Simulation summary

compound, symmetry, case, method, remark, result, experiment
Zr2SrCaO6, P4/mmm, -, PBEsol, -, enthalpy of formation -3.29 eV atom⁻¹, -
GaPO4, I-4, -, PBE, -, lowest zone-center optical phonon frequency (negative if imaginary) 137.1 cm^-1, -
LaSb2As3, P-6m2, +0.75% biaxial strain in the (10-10) plane, PBE, -, volume per atom 27.1 Å^3/atom, -
WVS4, P-6m2, -0.5% uniaxial strain along [1-100], PBE+D3(BJ), -, volume per atom 16.9 Å^3/atom, -
AgLaOS, P3m1, +1.2% uniaxial strain along [1-100], PBEsol, -, cell parameter a 4.160 Å; c 5.778 Å; crystal density 5.719 g/cc; avg. NN distance rNN 2.385 Å; minimum first-shell distance around La 2.377 Å; largest La–ligand distance in the first coordination shell 2.411 Å, "unstrained AgLaOS (P4/nmm): density = 6.3 g/cm³ (directly measured, not from X-ray cell, measured density)"
Tl3SbS3, R3m, +4.5% shear strain between [0001] and [1-100], PBEsol, -, harmonic average of the effective mass of holes over crystal directions 0.325 m₀; E(ε) − E(0) 1.435 meV atom⁻¹; σ_shear 0.378 GPa, "unstrained Tl3SbS3 (R3m): hole mass = 0.196 m_e (light holes, 10 K, from exciton line shapes in wavelength-modulated reflection)"
ZrO2, P42/nmc, +1.2% uniaxial strain along [001], rigid-ion Morse (force field), doubtful: this method may have relaxed the cell to another structure than the given one, volume per atom 11.1 Å^3/atom, unstrained ZrO2 (P42/nmc): volume = 11.16 Å³/atom (diffraction)
CeZr3, Pm-3m, -, revPBE, -, electronic density of states at the Fermi level N(EF) 1.950 states/eV per atom; mean Fermi speed 2.998 10⁵ m/s, -
MoTiN, I-4m2, -0.8% biaxial strain in the (001) plane, PBE, -, calculated band-gap energy 0.00 eV, -
SiO2, P6222, -1% uniaxial strain along [11-20], Vashishta (force field), -, E(ε) − E(0) 0.282 meV atom⁻¹; uniaxial stress (tension positive) -0.625 GPa, -
LaB2C2, P4/mbm, -, PBE, -, N(E) within ~0.2 eV of EF 0.196 states/eV per atom, -
η-InCu2, P63/mmc, at 7.5 GPa, LDA, -, N(E) within ~0.2 eV of EF 0.183 states/eV per atom, -
VTi2CN2, C2/m, -1.5% biaxial strain in the (100) plane, LDA, -, volume per atom 8.9 Å^3/atom, -
WBi2O6, Cmce, -, PBEsol, -, enthalpy of formation -1.74 eV atom⁻¹, WBi2O6 (Pca21): formation enthalpy = -1441 kJ/mol (oxide-melt solution calorimetry)
Cr2GaAs, P21, -, LDA, -, N(E) within ~0.2 eV of EF 1.092 states/eV per atom; spin polarization around the Fermi energy 15.07 %; maximum atom-resolved spin moment 0.634 μB, -
CdSiMoO6, P312, +2.4% uniaxial strain along [1-100], PBEsol, -, calculated band-gap energy 1.73 eV, -
Ta2NbSi6, C222, -, MACE-MPA-0 (machine-learned potential), -, compression modulus 247 GPa, -
6H-SiC, -, started as P63mc (form 2), PET-OMAD-S (machine-learned potential), -, energy relative to the R3m phase -0.63 meV atom⁻¹, -
MgZnO2, R-3m, -3% biaxial strain in the (0001) plane, PBEsol, -, volume per atom 9.1 Å^3/atom, -
Zn2HgS3, P3m1, +0.5% biaxial strain in the (0001) plane, LDA, -, conduction-band effective mass 0.10 m₀, -
SnGeBi4Se8, -, "nanosheet, +2.4% biaxial strain in its plane", SCAN, "doubtful: the k-mesh, or the interpolation on it, may be too coarse", vacuum work function 5.87 eV, -
InSb, P63mc, on the lattice of GaSb, PBE, without LO-TO splitting, highest Γ-point phonon frequency 214 cm^-1, "unstrained InSb (zinc blende, F-43m): highest zone-centre phonon = 180 cm⁻¹ (Raman spectroscopy)"
MoWN2, P63/mmc, +1.5% biaxial strain in the (0001) plane, r2SCAN, -, "N(E) within ~0.2 eV of EF 0.336 states/eV per atom; average in-plane normal stress (+ tensile, − compressive) 10.72 GPa", -
SnAgNi2, Fm-3m, +2.4% biaxial strain in the (111) plane, PET-OMat-S (machine-learned potential), -, "E(ε) − E(0) 12.32 meV atom⁻¹; average in-plane normal stress (+ tensile, − compressive) 5.402 GPa", -
Zn2SSe, P3m1, +2% uniaxial strain along [11-20], PBE, -, lowest zone-center optical phonon frequency (negative if imaginary) 62.04 cm^-1, -
B2NSb, P3m1, +1% biaxial strain in the (0001) plane, PBE, -, "electronic density of states at the Fermi level N(EF) 0.231 states/eV per atom; E(ε) − E(0) 1.687 meV atom⁻¹; average in-plane normal stress (+ tensile, − compressive) 2.385 GPa", -
chalcopyrite GaInP2, I-42d, -1.5% biaxial strain in the (001) plane, PBEsol, -, perpendicular strain ε⊥ along the (001) normal 1.518 %, -
ZrHfO4, P-4m2, at 2 GPa, rev-vdW-DF2, -, calculated smallest direct gap 4.360 eV, -
Zr3HfO8, Amm2, -, PBEsol, doubtful, harmonic average of the effective mass of holes over crystal directions 1.553 m₀, -
PbSe, Cmcm, -, rVV10, -, calculated smallest direct gap 0.716 eV, "PbSe (rocksalt, Fm-3m): smallest direct gap = 0.29 eV (300 K)"
RbVNiO6, Imma, -, HSEsol, -, calculated band-gap energy 0.00 eV, -
InP, R-3m, -, r2SCAN+D3(BJ)+SOC, -, compression modulus 63 GPa, "InP (cubic, F-43m): bulk modulus = 71 GPa"